Compound & Symmetry & Functional & V/N [Å³ per atom] & measured \\
\hline
CuDyGe & P6$_3$mc & vdW-DF2 & 21 & - \\
α-manganese molybdate & - & LAK & 14 & volume 14.23 Å³/atom (diffraction) \\